Q: What does r2SCAN give for GaAlB2P4 (space group Amm2) (under biaxial strain of -2% in the (001) plane)?
A: The theoretical electronic band gap is 0.7 eV.

Task: estimate the HSE06 result for Ni2SiO4 (space group Fd-3m) (+1.6% biaxial strain in the (110) plane, other dimensions held).
Answer: theoretical electronic band gap 4.6 eV

Task: estimate the r2SCAN+rVV10 result for TaV2MoO6 (space group R3) (at a pressure of 2.5 GPa) (remark: doubtful).
Answer: theoretical electronic band gap 0.7 eV

Task: estimate the PBEsol0+SOC result for Cd2Hg3STe4 (space group Cm) (-0.8% axial strain in the [010] direction).
Answer: theoretical electronic band gap 0.7 eV

Task: estimate the HSE06 result for Hg2ZnSeTe2 (space group I-4m2).
Answer: theoretical electronic band gap 0.5 eV

Task: estimate the HSE06 result for CaPb4Se3S2 (space group Cm).
Answer: theoretical electronic band gap 1.5 eV

Task: estimate the PBEsol result for NiFe5 (space group P2/m) (remark: doubtful).
Answer: theoretical electronic band gap 0.0 eV

Q: What does HSE06 give for HfFeIrIn (space group F-43m) (+2.4% biaxial strain in the (110) plane) (remark: doubtful)?
A: The theoretical electronic band gap is 0.5 eV.

Task: estimate the HSE06 result for BaRuIn3 (space group Pm-3m).
Answer: theoretical electronic band gap 0.0 eV

Task: estimate the HSE06 result for Ba2HgBiSb (space group P21/m).
Answer: theoretical electronic band gap 0.0 eV

Q: What does HSE06 give for SrMg2H6 (space group P-31m) (under biaxial strain of -0.75% in the (11-20) plane)?
A: The theoretical electronic band gap is 4.0 eV.

In the lab, unstrained Mn3Ge (phase not stated) shows a band gap of 0 eV (a metal, no gap).
Task: estimate the HSE06 result for L12 Mn3Ge (space group Pm-3m) (-2% biaxial strain in the (001) plane).
Answer: theoretical electronic band gap 0.0 eV

Q: What does HSE12s give for HfTaW2Si2 (space group Fmm2)?
A: The theoretical electronic band gap is 0.0 eV.

Task: estimate the HSEsol+SOC result for Ga2Al4N5P (space group P3m1) (+2.25% biaxial strain in the (11-20) plane).
Answer: theoretical electronic band gap 0.0 eV

Q: What does LDA give for YScPt4Al2 (space group P-6m2)?
A: The theoretical electronic band gap is 0.0 eV.

Task: estimate the PBE0 result for Ba2CN2BrI (space group Cm).
Answer: theoretical electronic band gap 5.6 eV

Q: What does HSE06 give for Mo10AlSn (space group C2/m)?
A: The theoretical electronic band gap is 0.0 eV.

In the lab, GaAl2N3 (alloy, P63mc) shows a band gap of 4.87 eV (film, optical transmittance and reflectance).
Q: What does LDA (VWN) give for GaAl2N3 (space group P3m1)?
A: The theoretical electronic band gap is 3.0 eV.

Task: estimate the HSE06 result for YOs2Al2B (space group P4/mmm).
Answer: theoretical electronic band gap 0.0 eV

Q: What does r2SCAN+SOC give for Cu3TaS2Te2 (space group Cmm2) (-3% axial strain in the [010] direction)?
A: The theoretical electronic band gap is 1.3 eV.

In the lab, unstrained AlN (zincblende, F-43m) shows a band gap of 5.4 eV (0 K).
Task: estimate the PBEsol result for zincblende AlN (-1.5% axial strain in the [111] direction).
Answer: theoretical electronic band gap 3.1 eV

Task: estimate the B1WC result for Sc2MoO6 (space group I-42m).
Answer: theoretical electronic band gap 4.6 eV

Task: estimate the HSE06 result for Co2NiGe2 (space group R3m) (-0.8% uniaxial strain along [11-20]).
Answer: theoretical electronic band gap 0.0 eV

Q: What does HSE06 give for CsHO (space group Cmc21) (under biaxial strain of +3% in the (001) plane)?
A: The theoretical electronic band gap is 5.1 eV.